Calculated properties

## Pb<sub>3</sub>Hg<sub>3</sub>SeTe<sub>5</sub> [Pmm2]
PET-OMat-S+D3(BJ) (machine-learned potential) results
volume: 39.9 Å³ per atom

## Ba<sub>3</sub>Mg<sub>2</sub>Cu<sub>2</sub>P<sub>4</sub> [P-3m1]
HSE12s results
volume: 24.2 Å³ per atom

## Sn<sub>2</sub>TiS<sub>2</sub>Se<sub>4</sub> [P-3m1], -1.5% (0001) biaxial strain
r2SCAN+D3(BJ) results
volume: 23.4 Å³ per atom

## Hf<sub>4</sub>Pt<sub>4</sub>Zn<sub>3</sub>Hg [P-1]
GGA-PBEsol results
volume: 17.2 Å³ per atom

## InB<sub>2</sub>AlN<sub>4</sub> [I-4]
vdW-DF3-opt2 results
volume: 8.9 Å³ per atom

## VMnCd [I4mm]
optB88-vdW results
volume: 14.9 Å³ per atom

## Mn2CoNi9 [P-3m1]
MACE-MPA-0 (machine-learned potential) results
volume: 11.3 Å³ per atom

## AgInSe2 [Pmn21]
GGA-PBEsol results
volume: 27.5 Å³ per atom
measured: AgInSe2 (I-42d): volume = 27.27 Å³/atom (diffraction)

## ZnIn<sub>2</sub>SnO<sub>6</sub> [R3]
PBEsol+D3 results
volume: 12.1 Å³ per atom

## Cd<sub>4</sub>Hg<sub>2</sub>STe<sub>5</sub> [P3m1], -1% (0001) biaxial strain
HSE06 results
volume: 33.2 Å³ per atom

## Hf4TaW3Si4 [I-42m], -0.75% biaxial strain in the (001) plane
GGA-PBEsol results
volume: 16.6 Å³ per atom

## SrCoZn<sub>6</sub> [P4/mmm]
LDA results
remark: doubtful
volume: 16.7 Å³ per atom

## Al<sub>4</sub>N<sub>2</sub>PSb [Cm]
r²SCAN results
volume: 15.6 Å³ per atom

## Cs<sub>2</sub>Ba<sub>2</sub>AsSb [P4mm]
TM results
volume: 47.5 Å³ per atom

## CuAgGa<sub>2</sub>Se<sub>2</sub>Te<sub>2</sub> [P1]
r²SCAN results
volume: 26.0 Å³ per atom

## AlB<sub>4</sub>N<sub>5</sub> [I-4]
GFN1-xTB (tight binding) results
volume: 6.9 Å³ per atom

## In<sub>3</sub>Al<sub>3</sub>PAs<sub>5</sub> [P3m1]
MACE-MPA-0 (machine-learned potential) results
volume: 25.9 Å³ per atom

## MgGe<sub>2</sub>S<sub>2</sub>Se [I4/mmm]
GGA-PBEsol results
volume: 19.5 Å³ per atom

## La<sub>5</sub>AgS<sub>8</sub> [I-4]
r²SCAN results
volume: 23.8 Å³ per atom

## K<sub>3</sub>VO<sub>4</sub> [I-42m], +1% (001) biaxial strain
GGA-PBEsol results
volume: 19.9 Å³ per atom
measured: unstrained K3VO4 (I-42m): volume = 17.82 Å³/atom (diffraction)

## PbSnS<sub>2</sub> [Pmmn]
PET-OMat-S (machine-learned potential) results
volume: 26.0 Å³ per atom

## Ca2Ge [Fm-3m], -1.5% biaxial strain in the (001) plane
PET-OMat-S (machine-learned potential) results
volume: 30.5 Å³ per atom
measured: unstrained Ca2Ge (P63mc): volume = 31.39 Å³/atom (diffraction)

## BiSI [P3m1]
r2SCAN+D3(BJ) results
volume: 32.8 Å³ per atom
measured: BiSI (Pnma): volume = 29.62 Å³/atom (diffraction)

## BaZn2PtAu [I4mm]
MACE-MPA-0 (machine-learned potential) results
volume: 22.6 Å³ per atom

## CoSb2 [I4/mcm]
BLYP results
volume: 21.3 Å³ per atom

## CsLi2Sb [Amm2]
SevenNet-0 (machine-learned potential) results
volume: 31.9 Å³ per atom

## HfTiSe2Te2 [Pm], +0.5% biaxial strain in the (100) plane
r2SCAN+D3(BJ) results
volume: 26.5 Å³ per atom

## Mg<sub>4</sub>IrMn [I422]
SevenNet-0 (machine-learned potential) results
volume: 19.0 Å³ per atom

## ordered Ge<sub>0.125</sub>Si<sub>0.875</sub> [P-43m], ε_[111] = +2.4%, uniaxial
GFN1-xTB (tight binding) results
volume: 22.6 Å³ per atom

## Sr2Au4ZnAgAl4 [C2/m]
vdW-DF2 results
volume: 23.1 Å³ per atom

## Sc2HfMn [P4/mmm]
GGA-PBEsol results
volume: 18.9 Å³ per atom

## Heusler MnCo2Si [Fm-3m], -1% biaxial strain in the (001) plane
HSE06 results
volume: 10.9 Å³ per atom
measured: unstrained MnCo2Si (Fm-3m): volume = 11.09 Å³/atom (diffraction)